Computed values

RuWO₅ (Amm2) by DFT (r2SCAN) => volume per atom 12.9 Å³ per atom
Cu₂Ag (I4/mmm) by PET-OMat-S (machine-learned potential) => volume per atom 13.8 Å³ per atom
Hf3ZrPd4Ge4 (Pm), -0.5% biaxial strain in the (001) plane by DFT (r2SCAN) => volume per atom 16.8 Å³ per atom
C6H10F6N2Si (P2/c), at 8 GPa by HSE06+D3 => volume per atom 7.5 Å³ per atom [experiment: C6H10F6N2Si (P2/c) at ambient pressure: volume = 9.40 Å³/atom (100 K, diffraction)]
BaAg₂ZnSn (Imm2) by hybrid DFT (HSE06) => volume per atom 25.4 Å³ per atom
B2 TaRu, under 3 GPa pressure by DFT-PBEsol => volume per atom 15.3 Å³ per atom [experiment: TaRu (Pm-3m) at ambient pressure: volume = 16.19 Å³/atom (diffraction)]
Nb7C2N5 (Immm), Immm order with 43% unlike pairs by DFT-PBEsol => volume per atom 10.7 Å³ per atom
TaW₆Al (R3̄m) by DFT (r2SCAN) => volume per atom 16.0 Å³ per atom